* epsilon-InSe, -1.6% (0001) biaxial strain: PET-OMAD-S+D3(BJ) (machine-learned potential) lowest q = 0 optical phonon frequency ν_opt (minus sign if imaginary) -30.02 1/cm
* orthorhombic SiS2 (space group Ibam): optB88-vdW mean atomic volume 24.1 A^3/atom [expt.: volume 24.96 Å³/atom (diffraction)]
* rhombohedral PbHgSeTe (space group R3m): PBEsol mean atomic volume 27.7 A^3/atom
* Hf4S5Te3 (space group Pm): r²SCAN+rVV10 calculated electronic band gap 0.00 eV
* hexagonal BaScSiH (space group P-6m2): PBEsol ρ_calc 4.020 g/cc, mean nearest-neighbour (NN) spacing 2.501 angstrom, unit cell dimension a 4.683 angstrom, c-axis lattice parameter 4.598 angstrom, mean radius of the first coordination shell around the scandium site 2.299 angstrom
* trigonal La2YScO6 (space group P3m1): PBE hole effective mass mh* harmonically averaged over directions 2.704 m_0
* rhombohedral ScInO3 (space group R32), +1% (0001) biaxial strain: PBE conduction-band effective mass 0.34 m_0
* Na2Te (space group Fm-3m): PW91 (remark: without LO-TO splitting) highest phonon wavenumber at q = 0 (without LO–TO splitting) 158 1/cm
* hexagonal MoSSe (space group P-6m2), +0.75% (0001) biaxial strain: GFN1-xTB (tight binding) (remark: doubtful: it relaxed to a cell whose proportions differ from the given one's by over 8%; without LO-TO splitting) highest phonon wavenumber at q = 0 (without LO–TO splitting) 385 1/cm [expt.: MoSSe (Janus 2H-type monolayer, P3m1): highest zone-centre phonon 441 cm⁻¹ (monolayer, 298 K, Raman)]
* tetragonal K2TaSbO6 (space group P4/mmm): LDA (remark: doubtful: it includes the strain energy of another functional's geometry) formation energy from the elements -2.44 eV atom⁻¹
* hcp Ta (space group P63/mmc): PBE D(E) averaged from about 0.2 eV below to about 0.2 eV above EF 1.219 states/eV per atom, mean Fermi velocity ⟨vF⟩ 5.195 10⁵ m/s
* hexagonal CaLi9Co2 (space group P6/mmm): LDA D(E) averaged from about 0.4 eV below to about 0.4 eV above EF 0.813 states/eV per atom, spin polarization around the Fermi energy -38.57 %, highest spin magnetic moment among all atomic sites 1.135 μ_B
* trigonal Ni2Al (space group P-3m1), +2% (11-20) biaxial strain: PET-OMAD-S (machine-learned potential) mean atomic volume 11.5 A^3/atom
* trigonal Sr3SiSe (space group P3m1): PBE mean atomic volume 35.4 A^3/atom
* GaAl3As4 (space group Cm), +3% shear strain between [001] and [010]: LDA hole effective mass mh* harmonically averaged over directions 0.225 m_0, strain-induced change in total energy 2.606 meV atom⁻¹, shear stress τ 1.241 GPa
* orthorhombic HfSnO4 (space group Cmmm): SCAN calculated direct band gap 2.991 eV
* orthorhombic CaPrCr2O6 (space group Pmn21): PBE+U formation energy from the elements -2.86 eV atom⁻¹
* orthorhombic Pb3ZrSn2O9 (space group Cmmm): r2SCAN mean atomic volume 13.9 A^3/atom
* tetragonal Pb2ZrSnO6 (space group P4mm), P4mm ordered phase, 67% dissimilar pairs: PBE calculated electronic band gap 2.41 eV
* rhombohedral Cd2SSe (space group R3m): PW91 mean atomic volume 27.9 A^3/atom
* tetragonal ScHfCu2 (space group P4/mmm), uniaxial strain ∥ [100]: +0.5%: MACE-MPA-0 (machine-learned potential) strain-induced change in total energy 0.122 meV atom⁻¹, uniaxial normal stress (compression negative) 0.455 GPa
* SiS2-type BeCl2, -1% (100) biaxial strain: r²SCAN+D3(BJ) hole effective mass mh* harmonically averaged over directions 2.914 m_0, strain-induced change in total energy 0.669 meV atom⁻¹, mean in-plane stress σ∥ (positive = tensile) -0.494 GPa
* orthorhombic TiVO4 (space group Pmc21): PBEsol formation energy from the elements -2.73 eV atom⁻¹
* hexagonal Ga2SbI (space group P-6m2): rev-vdW-DF2 ρ_calc 4.732 g/cc, mean nearest-neighbour (NN) spacing 2.793 angstrom, unit cell dimension a 4.065 angstrom, c-axis lattice parameter 19.03 angstrom, I-site bond length averaged over the 3 nearest neighbours 2.977 angstrom